First-principles data

When CdPt2Ru (space group P4/mmm) is calculated with HISS, the computed band gap is 0.0 eV. When Ni3W4 (space group P6/mmm) is calculated with EAM (force field), the atomic volume is 14 Å³ per atom. When β-cristobalite SiO2 (space group I-42d) (+0.8% biaxial strain in the (001) plane) is calculated with MACE-MPA-0 (machine-learned potential), the atomic volume is 16 Å³ per atom. In experiments on unstrained SiO2 (P3221), the volume is 12.54 Å³/atom (diffraction). We ran GGA-PBEsol on Pb5SSe2Te2 (space group R3m) and found that its atomic volume is 30 Å³ per atom. We ran SevenNet-0 (machine-learned potential) on In2ZnLaAl (space group I4mm) and found that its Voigt–Reuss–Hill shear modulus is 10.63 GPa, its Young's modulus (Voigt–Reuss–Hill average) is 29.91 GPa, its elastic constant C11 is 66.22 GPa, its elastic constant C12 is 46.07 GPa, its elastic constant C13 is 47.05 GPa and its elastic constant C33 is 69.45 GPa. When AlInO3 (space group R3m) (+0.5% axial strain in the [11-20] direction) is calculated with r2SCAN+rVV10, the atomic volume is 11 Å³ per atom. When AlCdSiN3 (space group P21) is calculated with vdW-DF-cx, the directional harmonic mean hole mass ⟨1/m_h*⟩⁻¹ is 1.367 m₀. We ran rSCAN on Al2Pt2RuCoTi2 (space group C222) and found that its net magnetization is 0.2 μB per atom.